Simulation summary

Crystal; Space group; Theory; Volume [Å³/atom]; experimental value
Ti2Mo2C3; C2/m; r²SCAN; 11; -
MoNb5Sb2; I4/mcm; r²SCAN; 19; -
Au4YP2F; Cmmm; r²SCAN+rVV10; 23; -
alpha-BiB3O6; C2; r²SCANh; 11; volume = 11.13 Å³/atom (diffraction)
Ag2Pd5Si3; P4/mmm; r²SCAN; 16; -
SnTiAg2O6; C2; r²SCAN+rVV10; 15; -
SnZnP2; P-42c; r²SCAN; 23; -
Ta2MoN5; C2; r²SCAN; 12; -
Sc2S5; Cc; r²SCAN+rVV10; 21; -
Ta3AlN6; P2_1/c; r²SCAN; 13; -
MoScO2; P-1; r²SCAN; 12; -
ZnAg4S3; P2_1; r²SCAN+rVV10; 19; -
NbNa2SbO6; R3; r²SCAN; 13; -
VTi2O6; P2_1; r²SCAN+U; 10; -
Ga6Fe6Mn; Immm; r²SCAN; 14; -
ScNiSe; P2_1/m; r²SCAN+rVV10; 18; -